First-principles data

InLaSrO₄ (I4mm, tetragonal) by MACE-MPA-0 (machine-learned potential) (remark: without LO-TO splitting) => ω_max(Γ) 666 cm-1
Ta2Nb3C2N3 (Amm2), -1% biaxial strain in the (001) plane by DFT-LDA => density of states N(E) averaged over approximately E_F ± 0.2 eV 0.462 states/eV per atom, total energy per atom referenced to zero strain 5.108 meV/atom, average in-plane stress (tensile positive) -7.795 GPa
FeBaO₃ (Pm-3m, cubic), on the lattice of SrFeO3 by DFT (PBE) => theoretical energy band gap 0.00 eV
Ni₂TmB₂C (I4/mmm, tetragonal) by SevenNet-l3i5 (machine-learned potential) => V/N 10.7 Å3/atom
SnGeSeTe (R3m, rhombohedral), +0.5% biaxial strain in the (11-20) plane by PET-OMat-S (machine-learned potential) => V/N 28.7 Å3/atom
Mo₂BiTlO₆ (Pmm2, orthorhombic), +3% biaxial strain in the (100) plane, other dimensions held by r²SCAN+rVV10 => density of states N(E) averaged over approximately E_F ± 0.2 eV 0.267 states/eV per atom, average in-plane stress (tensile positive) 11.00 GPa
Ru₂CaSrO₆ (I-42m, tetragonal), +1.2% biaxial strain in the (001) plane by DFT (PBE) => unit-cell parameter a 5.555 Å, c 7.926 Å, ρ 5.782 g/cm³, mean nearest-neighbour (NN) spacing 2.098 Å, shortest center-to-vertex distance in the Sr coordination polyhedron 2.568 Å, longest Sr–neighbour distance in the first coordination sphere 2.777 Å
HfPtSe2Te2 (Pm), -3% biaxial strain in the (100) plane by PBE+D3(BJ) => unit-cell parameter a 6.358 Å, cell length b 3.720 Å, c 6.035 Å, ρ 9.164 g/cm³, mean nearest-neighbour (NN) spacing 2.618 Å, shortest center-to-vertex distance in the Pt coordination polyhedron 2.594 Å
ZrAl₂O₅ (Cmcm, orthorhombic), +2% biaxial strain in the (001) plane by PET-OMat-S (machine-learned potential) => V/N 11.7 Å3/atom
ordered PtGe₀.₁₂₅Si₀.₈₇₅ (Pm, monoclinic) by DFT (PBEsol) => V/N 15.1 Å3/atom
Au6CSi2 (P-62m) by PBE+D3 => density of states N(E) averaged over approximately E_F ± 0.2 eV 0.341 states/eV per atom
Mn₄Cr₁₁Ge₅ (R-3m, rhombohedral) by DFT (PBE) => V/N 12.5 Å3/atom
Cu₂Mg (Fd-3m, cubic) by rVV10 => ΔE_f -0.14 eV/atom; vs experiment: formation enthalpy -38.09 kJ/mol, or -0.1316 eV/atom (calorimetry)
Ru₂Ta₃ (P4/mmm, tetragonal) by DFT (PBEsol) => unit-cell parameter a 3.185 Å, c 15.68 Å, ρ 15.56 g/cm³, mean nearest-neighbour (NN) spacing 2.736 Å, shortest center-to-vertex distance in the Ru coordination polyhedron 2.713 Å, longest Ru–neighbour distance in the first coordination sphere 3.270 Å
Cd₄SbB₃O₁₀ (Cm, monoclinic), -2% biaxial strain in the (010) plane by DFT-LDA => conduction-band effective mass 0.91 m_0
Hf₂LaKO₆ (Amm2, orthorhombic), at 8 GPa, started as Amm2 by DFT (PBEsol) => unit-cell parameter a 8.128 Å, cell length b 5.663 Å, c 5.664 Å, ρ 8.039 g/cm³, mean nearest-neighbour (NN) spacing 2.163 Å, shortest interatomic distance involving Hf 2.005 Å